Simulation summary

1. Lu2Ag2Se3S (Cm), at 2 GPa: r2SCAN0 calculated minimum direct band gap 3.559 eV
2. AgInI4 (I-4): SCAN+rVV10 calculated minimum direct band gap 2.148 eV
3. Sr4BaS5 (I4/mmm): GW (G0W0 from PBEsol) calculated minimum direct band gap 3.752 eV
4. PbNb2O6 (C2/m), -3% isotropic strain within the (001) plane: DFT-r2SCAN calculated minimum direct band gap 3.360 eV
5. InAlP2 (P3m1): DFT-HSE06 calculated minimum direct band gap 2.443 eV [lab value: Al0.5In0.5P (alloy, F-43m): smallest direct gap 2.69 eV (film, 5 K)]
6. TiSi4C5 (Imm2): DD-r2SCANH calculated minimum direct band gap 2.173 eV
7. RbCdInBr6 (P312): DD-RSH-CAM calculated minimum direct band gap 5.591 eV
8. VF5 (P4/n), at 6 GPa: evGW@r2SCAN calculated minimum direct band gap 9.085 eV
9. Pb2SeTe (Pmc2_1): DFT-HSE06 calculated minimum direct band gap 1.602 eV [lab value: PbSe0.5Te0.5 (alloy, Fm-3m): band gap 0.3 eV (300 K, optical gap)]
10. BaTiN2 (P4/nmm): sX-LDA calculated minimum direct band gap 1.824 eV
11. SrPb2Te3 (P-3m1): DFT-HSE06 calculated minimum direct band gap 1.714 eV, mh* (harmonic average over directions) 0.262 m0, isotropic shear modulus μ (Hill approximation) 23.49 GPa, VRH-averaged elastic modulus E 58.74 GPa, elastic stiffness constant C11 68.39 GPa, elastic stiffness constant C12 18.65 GPa
12. SrTiO3 (P2_1/m): DFT-HSE06 calculated minimum direct band gap 5.938 eV [lab value: SrTiO3 (cubic perovskite): smallest direct gap 3.75 eV (Γ-Γ)]
13. CoBr3 (C2/m), lattice fixed to that of RhBr3: DFT (LDA) calculated minimum direct band gap 0.632 eV
14. BeHgMg2Te4 (R3m): GW (G0W0 from r2SCAN) calculated minimum direct band gap 1.903 eV
15. CdZn3S4 (P-43m): DFT-HSE06 calculated minimum direct band gap 2.958 eV [lab value: Cd0.25Zn0.75S (alloy, P63mc): band gap 3.2 eV (film, optical absorption)]
16. K4Cu4SeS3 (Imm2), +1.2% biaxial strain in the (010) plane: N12 calculated minimum direct band gap 0.601 eV
17. Ta2O5 (Cmmm), -1% isotropic strain within the (001) plane: DFT-PBEsol calculated minimum direct band gap 2.709 eV [lab value: unstrained Ta2O5 (Amm2): band gap 4.0 eV (powder, diffuse reflectance)]
18. LiZrRuSb (F-43m): DFT-HSE06 calculated minimum direct band gap 2.423 eV
19. LiScAuAl (F-43m), lattice fixed to that of LiScAuGa: r2SCANh calculated minimum direct band gap 1.682 eV
20. SiGe3 (R3m), +1.5% isotropic strain within the (0001) plane: r2SCAN50 calculated minimum direct band gap 2.797 eV, E_strain 6.713 meV per atom, average in-plane stress (σxx + σyy)/2 (tensile > 0) 3.267 GPa
21. Cs2TeSOF4 (Cm): r2SCAN+D4 calculated minimum direct band gap 2.596 eV
22. AgBC4P2N2 (Cmm2): DD-PBE0 calculated minimum direct band gap 5.510 eV
23. B2PAs (I-42d), [110] axis strained uniaxially by -3%: DFT-r2SCAN calculated minimum direct band gap 1.220 eV
24. As2O3 (P31c), under an applied pressure of 7.5 GPa: HISS calculated minimum direct band gap 4.153 eV [lab value: As2O3 (monoclinic, P21/c) at ambient pressure: band gap 4.0 eV]
25. Tc2As3P5 (P1), lattice fixed to that of Mn2As3P5: DFT-HSE06 calculated minimum direct band gap 1.093 eV
26. KRb2InCl6 (R-3): DFT-HSE06 calculated minimum direct band gap 5.242 eV
27. HgZnSe2 (Cm), at 1 GPa: WC (remark: doubtful: the gap is so narrow that the bands may be crossed or inverted) calculated minimum direct band gap 0.057 eV
28. Ag2CuPSe4 (I-4): SCAN0 calculated minimum direct band gap 2.373 eV
29. CaHg2Zn2Te5 (R3m): PBE0-1/3 calculated minimum direct band gap 2.150 eV
30. Hf2SnS6 (P-3m1), under an applied pressure of 0.5 GPa: HSE06+D3 calculated minimum direct band gap 2.591 eV
31. Y2H2O2SeS (Pm): DD-RSH-CAM calculated minimum direct band gap 4.686 eV
32. Ga2AlNP2 (Imm2): r2SCANh calculated minimum direct band gap 1.258 eV